First-principles data

[DFT-HSE06] orthorhombic ordered K2AgAuSe1.5S0.5 (Imm2, #44): alloy formation enthalpy from the P-6m2 parent compounds K2AgAuS2 and K2AgAuSe2 = 0.827 meV per atom
[MGGAC] MgCaSrP2, (110)-oriented film, about 8 Å thick (on the ordered crystal's own axes), with Cd for the outermost Ca: CBM depth below vacuum = 2.48 eV
[DFT-HSE06] tetragonal ScLaP(100) (I4/mmm, #139), 6.3 Å film (remark: doubtful: it includes the strain energy of another functional's geometry): surface energy γ = 1.02 J/m²
[DFT-r2SCAN] PtCu6 (R-3), neutral Cu vacancy, 28-atom cell, Cu-rich: E_f = 1.13 eV
[MACE-MPA-0 (machine-learned potential)] rhombohedral SnPb2Mg2S5 (R-3m, #166): Hill shear modulus = 26.69 GPa, polycrystalline Young's modulus (Hill) = 69.10 GPa, elastic stiffness constant C11 = 81.93 GPa, elastic stiffness constant C12 = 37.11 GPa, elastic stiffness constant C13 = 42.86 GPa, elastic stiffness constant C33 = 98.34 GPa
[optB88-vdW] monoclinic HgCsFCl2(010) (P2_1/m, #11), 9.0 Å film (remark: doubtful: the cells may differ in a second way, such as a distortion that only some of them made, so their differences needn't come from the stated change): CBM depth below vacuum = 3.66 eV
[HSE06+D3] GeSSe (Pmm2), sheet, 3 layers: theoretical bandgap = 0.74 eV
[DFT (LDA)] monoclinic ordered BaSrZn0.5Hg0.5Bi2 (Cm, #8): theoretical bandgap = 0.00 eV
[PET-OMAD-S (machine-learned potential)] tetragonal Pt4Sr2Si3 (I-4m2, #119): incompressibility = 118 GPa
[DFT-r2SCAN] RaZnPF (P4/nmm), (101) surface, 7.6 Å film: surface energy γ = 0.56 J/m²
[DFT-HSE06] ScPd5Ag2, (100) film, about 8 Å thick ({110} on the underlying tetragonal axes), with Zn for the outermost Ag: D(E) averaged from about 0.2 eV below to about 0.2 eV above E_F = 0.175 states/eV per atom
[SevenNet-0 (machine-learned potential)] monoclinic FeRuTe4 (P2/m, #10), neutral V(Ru) center, 24-atom cell, from the pure elements: E_f = 0.75 eV
[DFT-r2SCAN] tetragonal Ga2CuNiIr4 (P4/mmm, #123), neutral Ni(Ga) center (site 2 of 2), 32-atom cell: D(E) averaged from about 0.4 eV below to about 0.4 eV above E_F = 0.658 states/eV per atom, degree of spin polarisation around E_F = -19.91 %, total magnetization of the cell = 10.96 μ_B, largest local spin magnetic moment μ_spin = 1.143 μ_B
[HISS] trigonal SnAgLu (P31m, #157): D(E) averaged from about 0.4 eV below to about 0.4 eV above E_F = 0.111 states/eV per atom
[DFT-HSE06] monoclinic TaMg2N3(010) (C2/m, #12), 4.6 Å film: theoretical bandgap = 0.27 eV
[DFT-HSE06] monoclinic WHfBaN4(110) (P2_1/m, #11), 7.9 Å film: CBM depth below vacuum = 1.47 eV
[DFT-HSE06] monoclinic NbTlOF4(100) (C2, #5), 9.3 Å film: CBM depth below vacuum = 3.60 eV
[DFT-r2SCAN] tetragonal Ga3PdPt4Sr2 (P-4m2, #115), neutral V(Pt) center (site 1 of 3), 30-atom cell: D(E) averaged from about 0.4 eV below to about 0.4 eV above E_F = 0.429 states/eV per atom
[HSEsol] Hf3Zn2In, (101) film, about 12 Å thick ({301} on the underlying tetragonal axes), with Ag for the outermost Zn: vacuum work function = 3.96 eV
[MACE-MPA-0 (machine-learned potential)] tetragonal ZnPd7As2Te2 (I4/mmm, #139), Bi(As) center, 1 in 4: substitution energy = 0.63 eV
[DFT-HSE06] triclinic Sc3Lu5C6 (P1, #1): incompressibility = 104 GPa
[DFT-PBEsol] trigonal Sn3Ge2Si7 (P3m1, #156), C(Si) center (site 7 of 7), 1 in 21: substitution energy = 1.17 eV
[PET-MAD-S 1.6 (machine-learned potential)] monoclinic SnAl3Ir2Cd2 (Cm, #8): transverse wave speed c_T in a polycrystalline solid = 1.990 km s⁻¹, elastic Debye temperature θ_D = 253.2 K
[HSE06+D3(BJ)] WSSe (Pmma), sheet, 4 layers: theoretical minimum direct band gap = 1.926 eV, orientationally averaged effective hole mass (harmonic average) = 0.727 mₑ [observed: WSSe (alloy, P63/mmc): optical gap 1.77 eV (1 layer, micro-photoluminescence peak)]
[DFT-HSE06] monoclinic HgAg2SiOTe3 (Cm, #8): E_f = -0.44 eV atom⁻¹
[DFT-PBEsol] tetragonal Pt5Rh (P4/mmm, #123): E_f = -0.01 eV atom⁻¹
[SevenNet-0 (machine-learned potential)] infinite-layer CuSrO2 (P4/mmm, #123), Ba(Sr) center, 1 in 8: substitution energy = 0.62 eV
[DFT-HSE06] orthorhombic Ni6Sc5Mg (Immm, #71): E_f = -0.46 eV atom⁻¹
[DFT (LDA)] tetragonal GaNi2Pt(100) (I-4m2, #119), 7.5 Å film (remark: doubtful: it includes the strain energy of another functional's geometry): surface energy γ = 2.28 J/m²
[rVV10] monoclinic VNbS5 (P2_1/m, #11), ultrathin sheet, 1 layer: energy of cleavage = 0.49 J/m²
[WC] Pb4SnS5 (I4/m), (110) surface, 6.6 Å film (remark: doubtful: it includes the strain energy of another functional's geometry): surface energy γ = 0.40 J/m²
[HSE03] rhombohedral Sn2Ca (R-3m, #166), In(Sn) center (6-fold site), 25% In: D(E) averaged from about 0.4 eV below to about 0.4 eV above E_F = 0.327 states/eV per atom